Task: estimate the DFT-PBEsol result for Ge1 Ni1 Ti1 (Pnma) (biaxially strained by -1.2% in the (010) plane).
Answer: longest Ni–neighbour distance in the first coordination sphere 2.927 angstrom and strain along the (010) plane normal 1.168 %

Q: What does DFT-PBE give for an isolated sheet of I2 Mn1 (uniaxially strained by +2% along a shortest lattice vector) (remark: doubtful)?
A: The average electron effective mass is 1.00 m_0.

Task: estimate the DFT (LDA) result for C2 Ge1 Pb2 Sn1 (P3m1).
Answer: V/N 20.7 Å3/atom

Q: What does PET-OMat-S (machine-learned potential) give for 4H-ZnS (P63mc configuration 2 prior to optimization)?
A: The energy relative to the P63mc (form 1) phase is 0.63 meV per atom.

Q: What does DFT (LDA) give for Ag1 In2 (I4/mmm) (P = 0.5 GPa)?
A: The theoretical energy band gap is 0.00 eV.
In the lab, Ag1 In2 (C16, I4/mcm) at ambient pressure shows a band gap of 0 eV (a metal, no gap).

Task: estimate the PET-OMat-S (machine-learned potential) result for C2 Ge2 Si3 Ta1 (Pm) (remark: without LO-TO splitting).
Answer: highest optical phonon frequency at Γ 930 1/cm

Q: What does optB88-vdW give for Bi2 Pt1 (I4/mmm) (biaxially strained by +2% in the (001) plane)?
A: The V/N is 27.2 Å3/atom.
As measured, unstrained Bi2 Pt1 (Pa-3) has a volume of 25.09 Å³/atom (diffraction).

Q: What does AM05 give for Al1 In2 N4 Sc1 (Cm) (+2% uniaxial strain parallel to [100])?
A: The average electron effective mass is 0.19 m_0.